InAlN2 (space group P3m1) / PET-OMat-S (machine-learned potential) / atomic volume: 13.2 Å³/atom
Fe3ZnMn4O12 (space group R-3) / PBE+U / enthalpy of formation: -1.68 eV per atom
calcium telluride (space group Pm$\bar{3}$m) / LDA / atomic volume: 27.8 Å³/atom; vs expt.: CaTe (Fm-3m): volume 31.93 Å³/atom (diffraction)
rhombohedral antimony, uniaxially strained by +1% along [11$\bar{2}$0] / PBE (remark: without LO-TO splitting) / highest optical phonon frequency at Γ: 144 cm⁻¹; vs expt.: unstrained Sb (R-3m): highest zone-centre phonon 155.8 cm⁻¹ (single crystal, 7 K, femtosecond pump-probe reflectivity)
Bi$_7$Br$_3$ (space group C2/m), 3 GPa / PBEsol (remark: doubtful) / electronic density of states at the Fermi level N(E$_F$): 0.517 states/eV per atom
CuZr (space group Pm-3m), +1% uniaxial strain along [110] / EAM (force field) / atomic volume: 16.8 Å³/atom
ZrTi$_6$N$_7$ (space group R$\bar{3}$m) / LAK / theoretical E$_{gap}$: 0.00 eV
Zn$_3$InGaO$_6$ (space group R3m), uniaxially strained by +3% along [0001] / PBE / atomic volume: 12.5 Å³/atom
NiAg2Al5 (space group Pmm2), -1.2% biaxial strain in the (001) plane / r²SCAN / density of states within about 0.2 eV of the Fermi energy: 0.355 states/eV per atom
MgZn$_3$O$_4$ (space group P3m1) / PBE / theoretical minimum direct band gap: 1.244 eV; vs expt.: Mg0.25Zn0.75O (alloy, wurtzite, P63mc): band gap 3.8 eV (film, 300 K, optical absorption)
In$_2$Ga$_3$AlP$_6$ (space group P3m1) / PBEsol (remark: doubtful) / average ε$_∞$: 10.26 / orientationally averaged refractive index in the long-wavelength limit: 3.203
InAuS$_3$ (space group C2/c), (100) biaxial strain, ε = -2.4% / HSE06@PBE / theoretical minimum direct band gap: 1.417 eV